DFT results

Calculations on SrCaSi [Pnma] with hybrid DFT (HSE06) yield a computed least direct gap of 0.86 eV. With DFT (r2SCAN), we obtain for MnCo2Ni8 [C2/m] a largest atomic moment of 3.51 μB, a magnetisation of 1.28 T, a size of the spin polarisation at Fermi level of 64 % and a lead of parallel spins over the best other order of 50 meV per magnetic atom. Calculations on the Mo2WO6 (100) surface [P42/mnm, #136] with DFT (r2SCAN) yield a surface energy of 1.4 J/m². With DFT (r2SCAN), we obtain for Pd16Ni16NaSi32 [Cm, #8] (no spin) a volume of 14 Å³ per atom. With r²SCAN+rVV10, we obtain for HgK2O2 [I4/mmm, #139] a shear modulus of 16 GPa and a Young's modulus of 43 GPa. Calculations on AlLaSrO4 [P212121, #19] with an estimate of Ce³⁺'s light (PBEsol ΔSCF and a learned potential's force constants, scaled to measurement) yield an estimated energy of Ce³⁺'s 5d-4f emission of 2.94 eV. With DFT (r2SCAN), we obtain for Ta2MgO6 [Pbcn, #60] a formation energy of -3.1 eV per atom. Calculations on HfSc [Pmma, #51] with DFT (r2SCAN) yield a density of 8.01 g/cm³, an energy above competing phases of 49 meV/atom, a cohesive energy of 5.15 eV/atom and a states at Fermi level of 1.28 per eV per atom. With r²SCAN+rVV10, we obtain for MgCu2SiSe3S [Pmn21, #31] (elements: metals) an energy of the cheapest swap of two unlike atoms of 0.28 eV. With DFT (r2SCAN), we obtain for the SnZr3O8 (111) surface [P2, #3] a surface energy of 1.4 J/m². With DFT (r2SCAN), we obtain for AlLuO3 perovskite an elongation of the equilibrium shape of 1.05, a flatness of the equilibrium shape of 1.06, a mean surface energy of the equilibrium shape of 1.77 J/m² and a formation energy of a 5 nm particle of -3.465 eV per atom. Calculations on ZnCu2 [P-3m1, #164] with DFT (r2SCAN) yield a volume of 12 Å³ per atom.